Computed values

[DFT-PBEsol] monoclinic Ge2BiSbTe5 [Cm, No. 8]: lattice parameter a = 13.46 angstrom, b-axis lattice constant = 6.052 angstrom, lattice parameter c = 9.488 angstrom, density = 6.709 g/cm^3, mean nearest-neighbour distance = 2.855 angstrom, interaxial angle β in the conventional cell = 134.5 deg
[DFT-PBEsol] orthorhombic HfRu [Cmmm, No. 65], -2% biaxial strain in the (110) plane: lattice parameter a = 4.448 angstrom, b-axis lattice constant = 4.617 angstrom, lattice parameter c = 3.145 angstrom
[DFT-PBEsol] orthorhombic Ca3GeO [Imma, No. 74], Si_Ge center, 1 out of 6: lattice parameter a = 6.605 angstrom, b-axis lattice constant = 9.345 angstrom, lattice parameter c = 6.632 angstrom, mean distance between the dopant and its 12 nearest neighbours = 3.308 angstrom, ΔV/V (per-atom volumes) = -0.123 %
[DFT-PBE] hexagonal Lu2O3: lattice parameter a = 3.564 angstrom, lattice parameter c = 5.763 angstrom, density = 10.42 g/cm^3, mean nearest-neighbour distance = 2.217 angstrom, shortest interatomic distance = 2.143 angstrom; vs measured: Lu2O3 (Ia-3): density 9.41 g/cm³
[DFT-PBEsol] MgCdZnO3 [P3m1]: lattice parameter a = 3.332 angstrom, lattice parameter c = 16.43 angstrom
[DFT-PBEsol] rhombohedral ScInAl2O6 [R3, No. 146], Ti_Al center (site 1 of 2), 1 out of 8: lattice parameter a = 5.130 angstrom, lattice parameter c = 13.36 angstrom, mean distance between the dopant and its 6 nearest neighbours = 2.012 angstrom, ΔV/V (per-atom volumes) = 1.677 %
[r²SCAN+D3(BJ)] trigonal Hf2ZrS6 [P-3m1, No. 164]: lattice parameter a = 3.644 angstrom, lattice parameter c = 17.60 angstrom
[DFT-PBEsol] hexagonal CsNiCl3 [P63/mmc, No. 194]: lattice parameter a = 7.100 angstrom, lattice parameter c = 5.849 angstrom; vs measured: a = 7.17, c = 5.94 Å (BaNiO3 type)
[DFT-PBEsol] Heusler TiAlRu2 [Fm-3m]: lattice parameter a = 6.024 angstrom
[DFT-PBE] orthorhombic ordered Mg0.5Zn0.5O [Ama2, No. 40], Ga_Zn center (site 1 of 2), 1 out of 8: lattice parameter a = 6.585 angstrom, b-axis lattice constant = 7.910 angstrom, lattice parameter c = 7.942 angstrom, mean distance between the dopant and its 4 nearest neighbours = 1.914 angstrom, ΔV/V (per-atom volumes) = 0.798 %
[DFT-PBE] FeMoAs2 [Pmn21]: lattice parameter a = 3.348 angstrom, b-axis lattice constant = 5.810 angstrom, lattice parameter c = 6.343 angstrom
[DFT-r2SCAN] Sb4Se3Te3, sheet: lattice parameter a = 4.165 angstrom, b-axis lattice constant = 7.210 angstrom, geometric thickness (center to center of the outermost atoms) = 7.151 angstrom
[DFT-PBEsol] rhombohedral Hg2AsI [R3m, No. 160], Te_As center, 1 out of 7: lattice parameter a = 4.551 angstrom, lattice parameter c = 22.81 angstrom, mean distance between the dopant and its 4 nearest neighbours = 2.847 angstrom, ΔV/V (per-atom volumes) = 2.120 %
[DFT (LDA)] orthorhombic GeSe2 [Fdd2, No. 43]: lattice parameter a = 12.25 angstrom, b-axis lattice constant = 23.23 angstrom, lattice parameter c = 6.880 angstrom, density = 4.694 g/cm^3, mean nearest-neighbour distance = 2.357 angstrom, shortest interatomic distance = 2.351 angstrom; vs measured: GeSe2 (amorphous): density 4.16 g/cm³ (293 K)
[DFT-PBE] trigonal Nb2N [P-3m1, No. 164], Ti_Nb center, 1 out of 18: lattice parameter a = 3.128 angstrom, lattice parameter c = 4.847 angstrom, mean distance between the dopant and its 3 nearest neighbours = 2.110 angstrom, ΔV/V (per-atom volumes) = -0.476 %
[DFT-PBEsol] tetragonal NaAlGe [P4/nmm, No. 129]: lattice parameter a = 4.151 angstrom, lattice parameter c = 7.369 angstrom; vs measured: a = 4.164, c = 7.427 Å (diffraction)
[DFT-PBE] Hf3ZrN4 [Pm-3m]: lattice parameter a = 4.550 angstrom
[PBE+D3(BJ)] trigonal InGa3TeSe3 [P3m1, No. 156], Br_Se center (site 2 of 3), 1 out of 12: lattice parameter a = 3.927 angstrom, lattice parameter c = 16.35 angstrom, mean distance between the dopant and its 3 nearest neighbours = 2.808 angstrom, ΔV/V (per-atom volumes) = 0.127 %
[DFT-r2SCAN] rutile MgF2 [P42/mnm]: lattice parameter a = 4.622 angstrom, lattice parameter c = 3.046 angstrom; vs measured: a = 4.64, c = 3.06 Å (rutile)
[DFT-PBE] trigonal Ta2VN3 [P3, No. 143], Ti_Ta center (site 2 of 4), 8.33% Ti doping: lattice parameter a = 5.131 angstrom, lattice parameter c = 5.697 angstrom, mean distance between the dopant and its 6 nearest neighbours = 2.153 angstrom, ΔV/V (per-atom volumes) = -0.667 %
[DFT-PBEsol] trigonal TiMo3C2N2 [P-3m1, No. 164]: lattice parameter a = 2.876 angstrom, lattice parameter c = 11.18 angstrom
[DFT-PBE] trigonal FeCoNi [P3m1, No. 156]: lattice parameter a = 4.001 angstrom, lattice parameter c = 2.438 angstrom, density = 8.526 g/cm^3, mean nearest-neighbour distance = 2.409 angstrom, shortest interatomic distance = 2.395 angstrom
[DFT-PBEsol] monoclinic ordered GeS0.5Te0.5 [Cm, No. 8], Cl_S center, (100) biaxial strain ε = -2% ({0001} in hexagonal indices), substitution fraction 1/9: lattice parameter a = 7.340 angstrom, b-axis lattice constant = 3.902 angstrom, lattice parameter c = 6.664 angstrom, mean distance between the dopant and its 3 nearest neighbours = 2.810 angstrom, ΔV/V (per-atom volumes) = 1.232 %
[DFT-PBEsol] rutile (TiO2): lattice parameter a = 4.594 angstrom, lattice parameter c = 2.943 angstrom, density = 4.270 g/cm^3, mean nearest-neighbour distance = 1.944 angstrom, shortest interatomic distance = 1.944 angstrom; vs measured: a = 4.6, c = 2.94 Å (rutile type), density 4.26 g/cm³ (rutile, white pigment)